{"formula": "Ru2 Ta1 Ti1", "sg": "P4/mmm", "xc": "r2SCAN+rVV10", "DOS near EF (about ±0.2 eV) [states/eV per atom]": 0.720, "mean Fermi velocity ⟨vF⟩ [10⁵ m/s]": 3.374}
{"formula": "rocksalt NaBr", "xc": "SCAN", "hole conductivity effective mass (directional harmonic mean) [m_0]": 1.040}
{"formula": "C1 Hf1 N1 Zr1", "sg": "P3m1", "xc": "DFT (PBEsol)", "remark": "without LO-TO splitting", "highest Γ-point phonon frequency [cm⁻¹]": 699}
{"formula": "defect chalcopyrite CdGa2Te4", "sg": "I-4", "xc": "PBE+D4", "cell volume per atom [Å³/atom]": 31.7, "measured": "volume 31.32 Å³/atom (diffraction)"}
{"formula": "ordered HfSi0.5Ge0.5S", "sg": "P-4m2", "xc": "PET-OMAD-S (machine-learned potential)", "Voigt–Reuss–Hill shear modulus [GPa]": 80.44, "Young's modulus (Voigt–Reuss–Hill average) [GPa]": 201.1, "maximum zone-centre vibrational frequency of the computational cell [cm⁻¹]": 354.0, "mixing enthalpy with respect to P4/nmm HfSiS and P4/nmm HfGeS [meV atom⁻¹]": 4.671, "polycrystalline Poisson's ratio ν (Hill average)": 0.250, "isotropic aggregate VP [km s⁻¹]": 5.261}
{"formula": "ordered WGe0.5Si0.5", "sg": "P-6m2", "xc": "r2SCAN meta-GGA", "DOS near EF (about ±0.2 eV) [states/eV per atom]": 0.303, "mean Fermi velocity ⟨vF⟩ [10⁵ m/s]": 4.687, "Voigt–Reuss–Hill shear modulus [GPa]": 117.7, "Young's modulus (Voigt–Reuss–Hill average) [GPa]": 299.8, "single-crystal elastic constant C11 [GPa]": 295.9, "single-crystal elastic constant C12 [GPa]": 137.4}
{"formula": "cubic BAs", "sg": "F-43m", "xc": "r2SCAN meta-GGA", "remark": "doubtful: it includes the strain energy of another functional's geometry", "ΔHf [eV atom⁻¹]": -0.11}
{"formula": "Li2CAs2", "sg": "I4/mmm", "xc": "WC", "remark": "doubtful", "hole conductivity effective mass (directional harmonic mean) [m_0]": 0.211}